When rhombohedral perovskite caesium germanium bromide is calculated with HSEsol, the theoretical lowest direct band-gap energy E_dir is 0.843 eV.
When Sc2O2Se (I4/mmm) (pressure: 5 GPa) is calculated with HSE, the theoretical lowest direct band-gap energy E_dir is 3.219 eV.
When barium yttrium niobate (Fm-3m) (+1.5% biaxial strain parallel to (001), zero out-of-plane strain) is calculated with HSE06@PBE, the theoretical lowest direct band-gap energy E_dir is 4.777 eV. In the lab, unstrained Ba2YNbO6 (Fm-3m) shows a band gap of 3.8 eV (powder, diffuse reflectance).
When ordered Mg0.5Zn0.5O (P3m1) ([0001] axis strained uniaxially by -1%) is calculated with r²SCAN, the theoretical lowest direct band-gap energy E_dir is 2.261 eV. In experiments on Mg0.5Zn0.5O (alloy, P63mc), the band gap is 4.5 eV (film).
We ran HSE06@PBE on a sheet of GaSbSeTe2 (remark: doubtful) and found that its theoretical lowest direct band-gap energy E_dir is 1.127 eV.
We ran HSEsol on Pb3ZrTi2O9 (P4/mmm) and found that its theoretical lowest direct band-gap energy E_dir is 2.990 eV.
We ran GW (G0W0 from PBE) on ordered Zr0.5Ti0.5PdSn (P-4m2) and found that its theoretical lowest direct band-gap energy E_dir is 0.585 eV.
When Ge2SeTe (Cm) is calculated with GLLB-SC, the theoretical lowest direct band-gap energy E_dir is 1.074 eV.
We ran r²SCAN on orthorhombic perovskite sodium trifluorozincate and found that its theoretical lowest direct band-gap energy E_dir is 4.612 eV.
When ordered W0.5Mo0.5O3 (Amm2) (pressure: 1.5 GPa) is calculated with HSE06@PBE, the theoretical lowest direct band-gap energy E_dir is 3.031 eV.
When 2H-tungsten disulphide ([11-20] axis strained uniaxially by -2.25%) is calculated with GFN1-xTB (tight binding) (remark: doubtful: it relaxed to a cell whose proportions differ from the given one's by over 8%), the theoretical lowest direct band-gap energy E_dir is 2.146 eV. When WS2 (P63/mmc) is measured, the smallest direct gap is 1.97 eV (roughly, as the A exciton's energy, at an unstated temperature, by spectroscopic ellipsometry, on exfoliated multilayer flakes).
We ran HSE06@PBE on Bi4PO4Cl (C2/m) ((001) biaxial strain, ε = -2%) and found that its theoretical lowest direct band-gap energy E_dir is 0.875 eV.
When ordered Al0.75Ga0.25As (P-43m) is calculated with GGA-PBE, the theoretical lowest direct band-gap energy E_dir is 1.307 eV. Experimentally, Al0.75Ga0.25As (alloy, F-43m) has a smallest direct gap of 2.42 eV (300 K, Schottky barrier photoresponse).
We ran LDA on TiO2(B) (C2/m) (-1.5% biaxial strain in the (001) plane) and found that its theoretical lowest direct band-gap energy E_dir is 3.140 eV. Experimentally, unstrained TiO2 (anatase, I41/amd) has a smallest direct gap of 3.5 eV.
We ran GGA-PBEsol on 4H-elemental silicon (P63/mmc) and found that its theoretical lowest direct band-gap energy E_dir is 1.197 eV. In experiments on Si (Fd-3m), the smallest direct gap is 3.48 eV.
When Si2GeO6 (C2) (+0.75% biaxial strain in the (001) plane) is calculated with GGA-PBEsol, the theoretical lowest direct band-gap energy E_dir is 4.657 eV.